DFT results

## KOs2O6 (space group Fd-3m)
optB88-vdW results
Os spin moment: 0.00 Bohr magnetons

## ScOs2 (space group P6_3/mmc)
LAK results
Os spin moment: 0.17 Bohr magnetons

## OsO2 (space group P4_2/mnm)
revTPSS results
Os spin moment: 0.00 Bohr magnetons

## LiCa3OsO6 (space group R-3c)
optB86b-vdW results
Os spin moment: 1.20 Bohr magnetons
expt.: ordered moment = 2.2 μB (for Os, neutron powder diffraction)

## β-pyrochlore CsOs2O6
r2SCAN+D3 results
Os spin moment: 0.64 Bohr magnetons

## RbOs2O6 (space group Fd-3m)
AM05 results
Os spin moment: 0.00 Bohr magnetons

## NaOsO3 (space group Pnma)
optB86b-vdW results
Os spin moment: 0.70 Bohr magnetons
expt.: ordered moment = 1 μB (perovskite, for Os)